Computed values

Calculations on tetragonal GaAgS<sub>2</sub> in No. 115 with r2SCAN yield a cell volume per atom of 21.4 A^3/atom. As measured, GaAgS2 (I-42d) has a volume of 21.15 Å³/atom (diffraction).

With PBE, we obtain for tetragonal TaLi<sub>3</sub>O<sub>4</sub> in No. 139 a cell volume per atom of 9.3 A^3/atom. Experiment gives TaLi3O4 (C2/c) a volume of 9.43 Å³/atom (293 K, diffraction).

With PBE, we obtain for monoclinic ZnSiN<sub>2</sub> in No. 14 a cell volume per atom of 11.2 A^3/atom.

Calculations on cubic VZr<sub>3</sub>C<sub>4</sub> in No. 221 (-2% biaxial strain parallel to (110)) with PET-OMat-S (machine-learned potential) yield a cell volume per atom of 11.8 A^3/atom.

With PET-OMAD-S (machine-learned potential), we obtain for monoclinic WTa<sub>2</sub>C<sub>3</sub> in No. 12 (+0.5% biaxial strain parallel to (001)) a cell volume per atom of 10.8 A^3/atom.

Calculations on hexagonal WSeS in No. 187 (-1.2% biaxial strain parallel to (0001)) with PBE+D3(BJ) yield a cell volume per atom of 18.2 A^3/atom.

Calculations on Co2Ni2As3P in Pmm2 with PET-MAD-S 1.6 (machine-learned potential) yield a cell volume per atom of 13.3 A^3/atom.

With PBE, we obtain for Co2Ni3CuAl6 in Cm (-1.5% uniaxial strain along [001]) a cell volume per atom of 12.1 A^3/atom.

With PBE, we obtain for tetragonal Co<sub>7</sub>Cu in No. 123 a cell volume per atom of 11.1 A^3/atom.

With rVV10, we obtain for WP in P-6m2 (+2% uniaxial strain along [11-20]) a cell volume per atom of 15.1 A^3/atom. As measured, unstrained WP (Pnma) has a volume of 14.39 Å³/atom (diffraction).

Calculations on tetragonal BiZnCuS<sub>4</sub> in No. 82 (at 0.5 GPa) with LDA yield a cell volume per atom of 19.9 A^3/atom.

With GFN1-xTB (tight binding), we obtain for trigonal Al<sub>2</sub>GaPAs<sub>2</sub> in No. 156 (at 4.5 GPa) a cell volume per atom of 20.8 A^3/atom.

With GFN1-xTB (tight binding), we obtain for SiSn in Cm (-0.75% biaxial strain in the (001) plane) a cell volume per atom of 26.6 A^3/atom.

Calculations on monoclinic Cr<sub>3</sub>Zr<sub>4</sub>N<sub>7</sub> in No. 12 (-3% uniaxial strain parallel to [100]) with MACE-MPA-0 (machine-learned potential) yield a cell volume per atom of 10.6 A^3/atom.

Calculations on tetragonal ZrHfCN in No. 123 with r2SCAN yield a cell volume per atom of 12.3 A^3/atom.

With PBEsol, we obtain for Rb2Zn3GeAs4 in C222 (-2% biaxial strain in the (001) plane) a cell volume per atom of 23.5 A^3/atom.

With WC, we obtain for orthorhombic GeZrO<sub>4</sub> in No. 65 a cell volume per atom of 11.2 A^3/atom. In the lab, GeZrO4 (I41/a) shows a volume of 10.41 Å³/atom (diffraction).

Calculations on WC-type TaN (+3% biaxial strain parallel to (0001)) with r2SCAN yield a cell volume per atom of 11.4 A^3/atom. As measured, unstrained TaN (P-6m2) has a volume of 10.78 Å³/atom (diffraction).

Calculations on Si2GeSn in Cm (-0.5% uniaxial strain along [100]) with GFN1-xTB (tight binding) yield a cell volume per atom of 24.6 A^3/atom.

Calculations on tetragonal PbCu<sub>2</sub>Gd<sub>2</sub> in No. 127 with PBE+U yield a cell volume per atom of 22.7 A^3/atom.

Calculations on InGaSb2 in P3m1 (+1.5% uniaxial strain along [1-100]) with PET-OMAD-S (machine-learned potential) yield a cell volume per atom of 31.7 A^3/atom.

Calculations on trigonal CoWSi in No. 151 with LDA yield a cell volume per atom of 12.4 A^3/atom.

With MACE-MPA-0+D3(BJ) (machine-learned potential), we obtain for rhombohedral CdCl<sub>2</sub> in No. 166 a cell volume per atom of 24.7 A^3/atom. As measured, it has a volume of 24.94 Å³/atom (diffraction).

With PBEsol, we obtain for Ga2S2Te in I41md (+0.8% biaxial strain in the (001) plane) a cell volume per atom of 25.4 A^3/atom.

Calculations on orthorhombic TaZrYLu in No. 25 (-2.25% biaxial strain parallel to (001)) with SevenNet-l3i5 (machine-learned potential) yield a cell volume per atom of 24.3 A^3/atom.

With rev-vdW-DF2, we obtain for hexagonal GaAs in No. 194 a cell volume per atom of 27.1 A^3/atom. When GaAs (F-43m) is measured, the volume is 22.59 Å³/atom (diffraction).

With PET-MAD-S 1.6 (machine-learned potential), we obtain for TiIrSi2 in P21/m (-1% biaxial strain in the (001) plane) a cell volume per atom of 14.0 A^3/atom.

With revPBE, we obtain for Ca2AgSn in Amm2 a cell volume per atom of 29.4 A^3/atom.

With GFN1-xTB (tight binding), we obtain for rhombohedral ordered Sn<sub>0.2</sub>Si<sub>0.8</sub> in No. 166 (-2.4% biaxial strain parallel to (10-10)) a cell volume per atom of 23.0 A^3/atom.

Calculations on tetragonal ZnSnS<sub>2</sub> in No. 115 with PET-OMat-S (machine-learned potential) yield a cell volume per atom of 26.5 A^3/atom.

Calculations on RuWO5 in Amm2 with PBEsol yield a cell volume per atom of 12.8 A^3/atom.

Calculations on PdIn in Pm-3m with PBE yield a cell volume per atom of 18.0 A^3/atom.